Computed values

Q: What does PBE+U give for Mg3CrO5 (P4/nmm)?
A: The net magnetic moment is 0.22 μB per atom.

Q: What does revTPSS give for Sr2CrReO6 (strontium chromium rhenium oxide) (Fm-3m) (remark: doubtful)?
A: The net magnetic moment is 0.10 μB per atom.
Experiment gives Sr2CrReO6 (Fm-3m) a saturation moment per atom of 0.129 μB (film, magnetometry).

Task: estimate the DFT-PBEsol result for L12-ordered Fe3Au.
Answer: net magnetic moment 1.94 μB per atom

Q: What does DFT-PBE give for a sheet of CoNiO4 (-1% uniaxial strain along a shortest lattice vector)?
A: The net magnetic moment is 0.17 μB per atom.

Task: estimate the DFT (LDA) result for NbMnSi (niobium manganese silicide) (P-62m) (remark: doubtful: a missing or small moment may come from starting with too little spin, or none).
Answer: net magnetic moment 0.00 μB per atom

Q: What does DFT-PBEsol give for ScBi2FeO6 (scandium bismuth iron oxide) (R3) (+2.4% biaxial strain in the (0001) plane, other dimensions held)?
A: The net magnetic moment is 0.50 μB per atom.

Q: What does DFT-PBEsol give for MnFe2PdNi8 intermetallic (P4mm)?
A: The net magnetic moment is 1.21 μB per atom.

Task: estimate the DFT-PBE result for VWMo2S8 (P3m1) (on the lattice of NbWMo2S8).
Answer: net magnetic moment 0.07 μB per atom